Computed values

[PBE] SnO₂ [No. 15]: atomic volume = 16.8 Å³ per atom [measured: SnO2 (P42/mnm): volume = 11.91 Å³/atom (diffraction)]